Computed values

tetragonal HfTi4N5 (I4/mmm), ε_[110] = +2.25%, uniaxial by PET-MAD-S 1.6 (machine-learned potential) -> volume 10.2 Å3/atom
SrFeN2 (Cmce), +1.5% biaxial strain in the (100) plane by PET-MAD-S 1.6 (machine-learned potential) -> volume 14.0 Å3/atom
trigonal BaCd2P2 (P-3m1), (11-20) plane strained biaxially by +1.5% by DFT (PBEsol) -> volume 25.3 Å3/atom
trigonal Mg2CdZnO4 (P3m1), (0001) plane strained biaxially by +1.2% by optPBE-vdW -> volume 13.6 Å3/atom
tetragonal CoInGe (P4/nmm) by r2SCAN meta-GGA -> volume 16.5 Å3/atom
tetragonal Zr2Rh (I4/mmm) by r2SCAN meta-GGA -> volume 19.3 Å3/atom
LaCrO4 (C2/c) by r2SCAN meta-GGA -> volume 13.4 Å3/atom
kesterite Cu2ZnSiS4 by HSE06 hybrid DFT -> volume 18.3 Å3/atom; vs experimental value: Cu2ZnSiS4 (Pmn21): volume 18.26 Å³/atom (296 K, diffraction)
monoclinic NbOBr2 (C2) by r2SCAN+D3(BJ) -> volume 22.9 Å3/atom
HfZr6N7 (R-3m) by r2SCAN meta-GGA -> volume 12.0 Å3/atom
orthorhombic GaAl3P2Sb2 (Amm2), ε_[001] = -2%, uniaxial by HSE06 hybrid DFT -> volume 24.4 Å3/atom
trigonal W2Mo2CrN5 (P3m1), ε_[0001] = -0.75%, uniaxial by r2SCAN meta-GGA -> volume 9.8 Å3/atom
orthorhombic Zn2PN3 (Cmc21), (001) plane strained biaxially by -1% by PET-OMAD-S (machine-learned potential) -> volume 10.3 Å3/atom
Sr4Ag3Sn (Pmm2), +1% biaxial strain in the (001) plane by DFT (PBEsol) -> volume 31.6 Å3/atom
hexagonal Nb2MoS4Se2 (P-6m2) by rev-vdW-DF2 -> volume 20.0 Å3/atom
tetragonal Au4Ag4Si (I4/mmm) by r2SCAN meta-GGA -> volume 17.1 Å3/atom